Simulation summary

CdHgZnTe3 (P3m1, no. 156)
functional: PET-MAD-S 1.6 (machine-learned potential)
atomic volume: 33.0 Å³/atom

ilmenite-type lithium niobate
functional: PBE
ΔE (vs. R-3c phase): -11.97 meV/atom

Li2ZnSnS4 (I-42m)
functional: r2SCAN
calculated electronic band gap: 2.29 eV
expt.: Li2ZnSnS4 (Pc): band gap 2.87 eV (powder, diffuse reflectance)

Si3GeO8 (Pmmm, no. 47), +1.5% [100] uniaxial strain
functional: PBEsol
hole eff. mass (directional harmonic avg.): 1.223 m0
ΔE vs. the undeformed cell: 2.964 meV/atom
uniaxial stress (tension positive): 7.826 GPa

bismuth antimonate (Cmmm, no. 65), (001) plane strained biaxially by -0.8%
functional: MACE-MPA-0 (machine-learned potential)
atomic volume: 14.6 Å³/atom
expt.: unstrained BiSbO4 (C2/c): volume 12.86 Å³/atom (293 K, diffraction)

La2Cu2V3O10 (I4/mmm, no. 139)
functional: PBE+U
formation energy per atom: -2.49 eV per atom

CdZnO2 (Pmn2_1, no. 31)
functional: PET-OMAD-S (machine-learned potential)
atomic volume: 13.7 Å³/atom

simple cubic silicon, under 10 GPa pressure
functional: WC+SOC
calculated electronic band gap: 0.00 eV
expt.: Si (adamantine, Fd-3m) at ambient pressure: band gap 1.12 eV (300 K)

HfSi2O6 (C222, no. 21), (100) plane strained biaxially by -0.8%
functional: PET-OMat-S (machine-learned potential)
ΔE vs. the undeformed cell: 0.989 meV/atom
mean in-plane stress σ_∥ (positive = tensile): -1.154 GPa

AuLi2AsTe4 (P-42m, no. 111), (110) plane strained biaxially by -0.8%
functional: revPBE
mean density of states in a window of roughly ±0.2 eV centred on E_F: 0.348 states/eV per atom

NbN (F-43m), on the lattice of HfN
functional: optB88-vdW
mean density of states in a window of roughly ±0.2 eV centred on E_F: 0.795 states/eV per atom

Ga3Al3N4Sb2 (P3m1), at 4 GPa
functional: LDA
atomic volume: 14.3 Å³/atom

barium aluminum tantalate (P4/mmm, no. 123)
functional: revPBE
remark: doubtful: it includes the strain energy of another functional's geometry
formation energy per atom: -2.90 eV per atom

Pb3Ge5 (Cm, no. 8)
functional: PBEsol
average of the 4 shortest interatomic distances from the Pb site: 3.070 Å

In2AlP2As (Imm2, no. 44), ε = -3% along [010], all other strain components zero
functional: LDA (VWN)
calculated lowest direct bandgap: 0.920 eV

Pd3Nb2Se8 (Pbam, no. 55), under 1.5 GPa pressure
functional: PBE
m_e*: 0.52 m0

PtPd5Ge2Si (Pm, no. 6), -2% [100] uniaxial strain
functional: PBE
mean density of states in a window of roughly ±0.2 eV centred on E_F: 0.223 states/eV per atom
ΔE vs. the undeformed cell: 1.555 meV/atom
uniaxial stress (tension positive): -1.710 GPa

manganese mononitride (Fm-3m, no. 225)
functional: PBE
remark: doubtful: it includes the strain energy of another functional's geometry
formation energy per atom: -0.32 eV per atom

CoAl3 (P4/mmm)
functional: EAM (force field)
atomic volume: 15.2 Å³/atom

Mg2CuO3 (Immm, no. 71), -1.6% [010] uniaxial strain
functional: PBE
mean density of states in a window of roughly ±0.2 eV centred on E_F: 0.547 states/eV per atom
spin polarization near the Fermi level: -49.11 %
maximum local spin moment: 0.388 μ_B
ΔE vs. the undeformed cell: 1.163 meV/atom
uniaxial stress (tension positive): -1.377 GPa

copper(I) chloride, nanosheet
functional: PBEsol
mean nearest-neighbour distance: 2.339 Å
z_max − z_min of the atomic positions: 3.329 Å
cell length a: 3.703 Å
average of the 4 shortest interatomic distances from the Cl site: 2.349 Å

VTaCSi (R3m, no. 160), (0001) plane strained biaxially by -1.2%
functional: MACE-MPA-0 (machine-learned potential)
ΔE vs. the undeformed cell: 2.952 meV/atom
mean in-plane stress σ_∥ (positive = tensile): -3.024 GPa

Zr6TiTe2 (P-62m, no. 189)
functional: MACE-MPA-0 (machine-learned potential)
atomic volume: 21.9 Å³/atom

MnNbP2 (P-3m1, no. 164)
functional: PBE
cell length a: 3.319 Å
lattice parameter c: 6.070 Å
density ρ: 6.016 g/cc
mean nearest-neighbour distance: 2.399 Å
smallest first-neighbour distance of manganese: 2.350 Å
maximum first-shell Mn–neighbour separation r_max: 2.350 Å

GaBSb2 (R3m)
functional: MACE-MPA-0 (machine-learned potential)
formation energy per atom: 0.27 eV per atom

cubic lead titanate (Pm-3m, no. 221)
functional: r2SCAN
remark: doubtful
m_e*: 0.72 m0

delta3-molybdenum mononitride, (0001) biaxial strain, ε_∥ = +1.6%, ε_⊥ = 0
functional: r2SCAN
remark: doubtful
ΔE vs. the undeformed cell: 11.29 meV/atom

lead chloride (P6_3mc, no. 186)
functional: GW (G0W0 from PBEsol)
calculated lowest direct bandgap: 4.416 eV
expt.: PbCl2 (Pnma): band gap 4.86 eV (probably a direct gap, at an unstated temperature, from optical spectra, on microcrystals embedded in NaCl)

Pb2Hg2S3Se (P3m1, no. 156), under 1.5 GPa pressure
functional: PBEsol
ΔV/V: -3.357 %

Al4PAs2Sb (Pmm2, no. 25), +1.6% [100] uniaxial strain
functional: GFN1-xTB (tight binding)
ΔE vs. the undeformed cell: 1.378 meV/atom
uniaxial stress (tension positive): 1.224 GPa

NiAs-type PtSn
functional: PBEsol
D(E_F): 0.387 states/eV per atom
average electron speed at the Fermi level: 9.417 10⁵ m/s

Ta2NbN3 (P-6)
functional: PBE
atomic volume: 11.5 Å³/atom